DFT results

1. rorisite (CaFCl) (P4/nmm): PBE0@PBE calculated smallest direct gap 8.127 eV
2. Na2O (Fm-3m), at 2.5 GPa: PBEsol calculated smallest direct gap 2.131 eV
3. BaAlGeH (P3m1): PBE0@PBE calculated smallest direct gap 2.131 eV
4. diamond-cubic germanium, at 4.5 GPa: PBEsol calculated smallest direct gap 0.460 eV
5. CsAu3Se2 (P-3m1): PBE0 calculated smallest direct gap 3.393 eV
6. Zn2SeTe (R3m): PBE0@PBE calculated smallest direct gap 2.146 eV; vs expt.: ZnSe0.5Te0.5 (alloy, F-43m): band gap = 2.12 eV
7. zinc-blende beryllium selenide, +1.5% uniaxial strain along [111]: GW (G₀W₀@PBE) calculated smallest direct gap 5.632 eV; vs expt.: unstrained BeSe (zincblende, F-43m): smallest direct gap = 5.5 eV (direct gap at zone centre)
8. TiPdSi (F-43m): HSE03 calculated smallest direct gap 1.931 eV
9. Ba2NF (R-3m): r²SCAN calculated smallest direct gap 1.196 eV
10. ordered Sc0.5In0.5N (P3m1), -3% biaxial strain in the (0001) plane: HSE06 calculated smallest direct gap 2.558 eV
11. trilithium arsenide (P6_3/mmc): GW (G₀W₀@PBE) calculated smallest direct gap 2.687 eV
12. antifluorite dipotassium sulfide, at 4 GPa: GW (G₀W₀@PBE) calculated smallest direct gap 4.963 eV
13. wurtzite boron monophosphide: HSE06@PBE calculated smallest direct gap 3.600 eV; vs expt.: BP (F-43m): smallest direct gap = 4.25 eV (film, photo- and electroreflectance)
14. cubic indium monophosphide (F-43m): LDA (VWN) calculated smallest direct gap 0.424 eV; vs expt.: band gap = 1.3 eV (p-type)
15. carbon (Fd-3m), +1% biaxial strain in the (001) plane: HSE06@PBE calculated smallest direct gap 6.652 eV; vs expt.: unstrained C (diamond, Fd-3m): smallest direct gap = 7.3 eV (298 K)
16. RbO3Cl (R3m): HSE06@PBE calculated smallest direct gap 6.781 eV
17. rock-salt magnesium selenide, -1.5% uniaxial strain along [110]: r²SCAN calculated smallest direct gap 3.425 eV; vs expt.: unstrained MgSe (zinc blende, F-43m): band gap = 4.05 eV (300 K)
18. GaAlN2 (R3m), +1.6% biaxial strain in the (0001) plane, other dimensions held: r²SCAN calculated smallest direct gap 3.004 eV
19. antifluorite dimagnesium silicide: HSE06 calculated smallest direct gap 2.603 eV; vs expt.: smallest direct gap = 2.17 eV
20. ordered Ge0.25Si0.75 (P-4m2), +2.4% biaxial strain in the (110) plane: PBE0 calculated smallest direct gap 2.072 eV
21. O3-NaRhO2, +1% biaxial strain in the (0001) plane: PBEsol calculated smallest direct gap 1.361 eV; vs expt.: unstrained NaRhO2 (R-3m): band gap = 1.8 eV (298 K, UV-vis diffuse reflectance)
22. wurtzite carborundum: GW (G₀W₀@PBEsol) calculated smallest direct gap 4.978 eV; vs expt.: SiC (3C, F-43m): smallest direct gap = 6.0 eV (298 K)
23. Sc2InN3 (P-3m1): HSE06 calculated smallest direct gap 3.366 eV
24. RbYS2 (R-3m), -1% biaxial strain in the (0001) plane: mBJ calculated smallest direct gap 3.863 eV
25. cuprite (dicopper oxide), at 4 GPa: rSCAN calculated smallest direct gap 0.832 eV; vs expt.: Cu2O (Pn-3m) at ambient pressure: band gap = 2.1 eV (298 K)
26. SrHgO2 (R-3m): HSE06@PBE calculated smallest direct gap 4.315 eV
27. SrGaSiH (P3m1): PBE0@PBE calculated smallest direct gap 2.326 eV
28. BeZnS2 (P3m1), +2% uniaxial strain along [0001]: rSCAN calculated smallest direct gap 3.594 eV
29. calcium nitride chloride (R-3m), on the lattice of Sr2NCl: vdW-DF2 calculated smallest direct gap 1.920 eV
30. half-Heusler HfPdSn: B3PW91 calculated smallest direct gap 2.228 eV
31. sphalerite-type cadmium(II) telluride, -3% uniaxial strain along [111]: revPBE+D3(BJ) calculated smallest direct gap 0.764 eV; vs expt.: unstrained CdTe (F-43m): band gap = 1.5 eV (bulk)
32. Ga2BAs3 (I-4m2): r²SCAN calculated smallest direct gap 0.804 eV